Computed values

- KCaI₃ [P4/mbm, tetragonal]: r2SCAN volume 43.9 Å³ per atom
- FeHI [P6₃/mmc, hexagonal]: LDA (remark: not the ground state) volume 17.4 Å³ per atom
- MgCdZnO3 [Cm], -1.5% biaxial strain in the (001) plane: SevenNet-l3i5 (machine-learned potential) volume 13.6 Å³ per atom
- Si₂GeO₆ [C222, orthorhombic]: PBE+D3 volume 14.8 Å³ per atom
- Ti₄Nb₄Si₅Ge₃ [Pm, monoclinic], under uniaxial strain of +0.75% in the [100] direction: PBEsol volume 15.4 Å³ per atom
- WMo₂N₃ [P3̄m1, trigonal], (0001) plane strained biaxially by +1.6%: PBEsol volume 10.1 Å³ per atom
- Ga₅PAs₄ [I4̄, tetragonal], (001) plane strained biaxially by -0.75%: GFN1-xTB (tight binding) volume 23.5 Å³ per atom
- Mg₂HfSiO₆ [R3, rhombohedral], under uniaxial strain of +2.4% in the [0001] direction: PET-OMat-S (machine-learned potential) volume 10.4 Å³ per atom
- BaSrZrTiO₆ [P4₂/m, tetragonal]: PBEsol volume 13.2 Å³ per atom
- AuMgPt₄ [P6̄, hexagonal]: SevenNet-0 (machine-learned potential) volume 16.1 Å³ per atom
- TaNb₃As₂P₂ [Pmm2, orthorhombic]: AM05 volume 16.4 Å³ per atom
- Cd₅Hg₃Te₈ [Cm, monoclinic]: PBE+D3 volume 35.1 Å³ per atom
- delafossite CuLaO₂: PET-MAD-S 1.6 (machine-learned potential) volume 17.9 Å³ per atom; vs lab value: volume = 18.10 Å³/atom (diffraction)
- La2YLuO6 [P3m1]: PBE volume 14.9 Å³ per atom
- orthorhombic Ba₂LaCu₃O₇, under uniaxial strain of -2% in the [001] direction: PET-MAD-S 1.6 (machine-learned potential) volume 13.6 Å³ per atom
- GeSc₂Se₂Te₂ [I4̄m2, tetragonal], under uniaxial strain of +1.5% in the [100] direction: r2SCAN volume 26.9 Å³ per atom
- Pb2TiSnO6 [Fm-3m]: AM05 volume 13.0 Å³ per atom
- GeSi₃ [Cm, monoclinic], under uniaxial strain of -0.5% in the [100] direction: GFN1-xTB (tight binding) volume 22.5 Å³ per atom
- CaAl₂SnO₆ [R32, rhombohedral], pressurized to 10 GPa: r2SCAN volume 9.5 Å³ per atom
- MgZr₂O₅ [Cmcm, orthorhombic]: LAK volume 13.7 Å³ per atom
- TiVO₄ [I4̄m2, tetragonal], (110) plane strained biaxially by +0.75%: PBEsol volume 11.0 Å³ per atom
- Y₂PdZnSn₄ [P4/mmm, tetragonal]: PBEsol volume 21.8 Å³ per atom
- InGaNSb [R3m, rhombohedral], under uniaxial strain of -2.4% in the [0001] direction: PET-OMat-S (machine-learned potential) volume 22.1 Å³ per atom
- Ge: LDA volume 22.6 Å³ per atom; vs lab value: volume = 22.64 Å³/atom (298 K, diffraction)
- hcp Cd: PBEsol volume 21.1 Å³ per atom; vs lab value: volume = 21.59 Å³/atom (diffraction)
- NiAs-type TiAs [P63/mmc], +1.6% biaxial strain in the (0001) plane: PET-MAD-S 1.6 (machine-learned potential) volume 18.1 Å³ per atom
- Sr₄Fe₄O₁₁ [Cmmm, orthorhombic], under uniaxial strain of -2% in the [001] direction: r2SCAN volume 12.0 Å³ per atom; vs lab value: unstrained Sr4Fe4O11 (Cmmm): volume = 12.17 Å³/atom (diffraction)
- In [C2/m, monoclinic]: LDA volume 25.1 Å³ per atom; vs lab value: In (I4/mmm): volume = 26.02 Å³/atom (diffraction)
- Zr₂Si₃C₃Sn₂ [P3m1, trigonal], pressurized to 4 GPa: PET-OMAD-S (machine-learned potential) volume 15.6 Å³ per atom
- WMoN₂ [P3̄m1, trigonal], (0001) plane strained biaxially by +0.5%: PBEsol volume 10.0 Å³ per atom
- ZrNbTa₂Si₂ [Amm2, orthorhombic], pressurized to 6 GPa: LDA volume 16.0 Å³ per atom
- antiperovskite Co₃SnC: PBE volume 11.3 Å³ per atom